Computed values

DFT-PBEsol predicts that Ce1 F6 Tl3 (Fm-3m) (at 1.5 GPa) has a cell parameter a of 9.524 Å, a density of 6.668 g/cm³, a mean nearest-neighbour (NN) spacing of 2.477 Å, a distance from cerium to the closest atom in its first coordination shell of 2.211 Å, a longest Ce bond length in the first coordination shell of 2.211 Å and a relative change in volume ΔV/V0 of -4.154 %. GLLB-SC predicts that Sr2HfSnO6 (P4/mmm) has a computed energy gap of 5.21 eV. DFT-PBEsol gives HfSiO4 (P2) a computed energy gap of 4.65 eV. Experimentally, HfSiO4 (amorphous) has a band gap of 6.0 eV. SevenNet-l3i5 (machine-learned potential) predicts that Ba2TaSnO6 (P4/mmm) (+2.4% biaxial strain in the (001) plane) has a cell volume per atom of 15.3 A^3/atom. DFT-r2SCAN gives Al2 Lu1 O6 Y1 (Imm2) a cell volume per atom of 10.0 A^3/atom. optB88-vdW gives a two-dimensional (2D) nanosheet of Mo2 S5 Se1 Ta1 a mean density of states in a window of roughly ±0.2 eV centred on EF of 0.323 states/eV per atom. r2SCAN+rVV10 gives B2 MgAg (Pm-3m) a mean density of states in a window of roughly ±0.2 eV centred on EF of 0.266 states/eV per atom, a mean magnitude of the group velocity on the Fermi surface of 13.29 10⁵ m/s, a GH of 33.81 GPa, an E_VRH of 88.05 GPa, an elastic modulus C11 of 94.47 GPa and an elastic modulus C12 of 63.98 GPa. In the lab, it shows a C11 of 87.2 GPa (beta', single crystal, 77 K) and a C12 of 56.4 GPa (at 300 K, by ultrasonic pulse-echo, on a single crystal). PBE+U gives Ag1 Fe1 K1 O2 (Cccm) a formation energy from the elements of -1.11 eV per atom. DFT-PBEsol gives SiCO4 (C2221) (-3.6% uniaxial strain along [001]) an average electron effective mass of 0.57 m_0. PET-MAD-S 1.6 (machine-learned potential) gives zinc silicon nitride (P-6m2) a lowest Γ-point phonon frequency excluding acoustic modes (imaginary reported as negative) of -187.2 cm⁻¹. GW (G0W0@PBE) gives zinc-blende GaAs (F-43m) (+2% uniaxial strain along [111]) a computed smallest direct gap of 0.798 eV. In experiments on unstrained GaAs (zincblende, F-43m), the band gap is 1.4 eV. revPBE predicts that RuFeCTe (Pmn21) has a mean density of states in a window of roughly ±0.2 eV centred on EF of 0.722 states/eV per atom and a largest local spin magnetic moment μ_spin of 1.822 μB.